DFT results

formula, space group, case, theory, cell volume per atom [Å3/atom], expt.
hafnium molybdenum nitride HfMo3N4, P-3m1, -1.5% (0001) biaxial strain, SevenNet-0 (machine-learned potential), 10.4, -
cesium lithium aluminum iodide Cs2LiAlI6, P4/mmm, -, PBEsol, 38.2, -
NaPO3, R-3c, -3% (0001) biaxial strain, r2SCAN, 12.8, unstrained NaPO3 (P21/c): volume 13.00 Å³/atom (diffraction)
chalcopyrite CuGaSe2, I-42d, -, WC, 22.2, "volume 21.76 Å³/atom (293 K, diffraction)"
Ru4Ge3Si, R3, -2% biaxial strain in the (11-20) plane, PBE, 13.9, -
ZnSn2PbO4, I4mm, -, PBE, 18.2, -
MgZnO2, P3m1, -0.8% uniaxial strain along [0001], PET-OMat-S (machine-learned potential), 12.3, -
In4Ga4P5As3, Cm, +0.8% uniaxial strain parallel to [010], PBE+D3(BJ), 24.3, -
W3MoFe8, P3m1, +1% biaxial strain in the (10-10) plane, SevenNet-0 (machine-learned potential), 12.3, -
Sr2PbGeO6, Fm-3m, -, SevenNet-l3i5 (machine-learned potential), 13.5, -
4H-ZnS, P63mc, started as P63mc (form 1), PET-OMat-S (machine-learned potential), 20.2, "volume 19.81 Å³/atom (4-layer polytype, diffraction)"
lanthanum scandium oxide LaScO3, P3m1, under an applied pressure of 4 GPa, r2SCAN, 13.5, LaScO3 (Pnma) at ambient pressure: volume 13.31 Å³/atom (diffraction)
barium magnesium selenide BaMgSe2, R-3m, under an applied pressure of 4 GPa, PBEsol, 25.4, -
GeSiC2, R3m, -, PET-OMAD-S+D3(BJ) (machine-learned potential), 14.8, -
tantalum niobium oxide TaNb3O8, Cmmm, -1% (001) biaxial strain, SevenNet-l3i5 (machine-learned potential), 12.2, -
indium gallium aluminum nitride In3GaAl2N6, P3m1, +0.8% uniaxial strain parallel to [11-20], PBE, 13.5, -